Calculated properties

| formula | symmetry | system | method | remark | result | measured |
|---|---|---|---|---|---|---|
| 3C-SiC | F-43m | +0.5% biaxial strain in the (001) plane | GW (G₀W₀@PBE) | - | calculated band gap 2.13 eV | unstrained SiC (3C, F-43m): band gap 2.3 eV (indirect) |
| spinel cadmium aluminate | - | - | PET-OMat-S (machine-learned potential) | - | bulk modulus 179 GPa | - |
| WSiC2 | P3m1 | - | MACE-MPA-0 (machine-learned potential) | - | elastic constant C44 69.19 GPa; Poisson's ratio (Hill average) 0.283; longitudinal speed of sound in a polycrystal 5.737 km/s; transverse speed of sound in a polycrystal 3.158 km/s; elastic Debye temperature 462.8 K | - |
| La3ScN | Pm-3m | - | r2SCAN meta-GGA | - | bulk modulus 57 GPa | - |
| delta′-NbN | P63/mmc | +2% biaxial strain in the (0001) plane | DFT (PBEsol) | - | resistivity at 300 K 15.7 μΩ cm | unstrained NbN (phase not stated): resistivity 60 μΩ cm (300 K, nitrided powder) |
| TaMoN | P4/nmm | - | PET-OMAD-S (machine-learned potential) | - | bulk modulus 307 GPa | - |
| graphite (carbon) | P6₃/mmc, no. 194 | ε_biax = -1.2% in the (0001) plane | rev-vdW-DF2 | - | mean in-plane stress, positive in tension -15.91 GPa | - |
| SbAl3As4 | P-43m | - | DFT-LDA | doubtful: it includes the strain energy of another functional's geometry | energy of formation -0.16 eV per atom | - |
| Lu (lutetium) | P6₃/mmc, no. 194 | ε_biax = +2% in the (0001) plane | r2SCAN meta-GGA | - | calculated band gap 0.00 eV | unstrained Lu (P63/mmc): band gap 0 eV (a metal, no gap) |
| half-Heusler GeNiTi | - | - | SCAN | - | energy of formation -0.83 eV per atom | - |
| α-NiS | P63/mmc | - | DFT-LDA | - | density of states within about 0.2 eV of the Fermi level 0.605 states/eV per atom; mean Fermi velocity 3.714 10⁵ m/s | - |
| MgO (magnesia) | - | [110]–[001] shear strain: +3% | PBEsol on HSE06 bands + spin-orbit coupling | - | electron mobility at 300 K (mean over directions) 294.8 cm²/(V s) | unstrained MgO (rocksalt, Fm-3m): electron mobility 10 cm²/(V s) (300 K, Hall mobility) |
| hexagonal tungsten carbide | - | - | RPBE | - | density of states within about 0.2 eV of the Fermi level 0.144 states/eV per atom; Drude plasma energy (mean over directions) 3.055 eV; Drude plasma energy (in the basal plane) 3.052 eV; Drude plasma energy (along c) 3.061 eV; resistivity times mean free path, ρλ (mean over directions) 27.90 10⁻¹⁶ Ω m²; resistivity times mean free path, ρλ (in the basal plane) 26.81 10⁻¹⁶ Ω m² | - |
| AgW₂ | P3̄m1, no. 164 | - | DFT (PBEsol) | - | volume 15.9 Å³ per atom | - |
| GaAs (gallium(III) arsenide) | - | ε_biax = -4.5% in the (111) plane | WC | - | hole mass (harmonic mean over directions) 0.086 m_e | unstrained GaAs (F-43m): hole mass 0.5 m_e (averaged) |
| CTiZr | R3m, no. 160 | - | DFT-LDA | - | volume 14.4 Å³ per atom | - |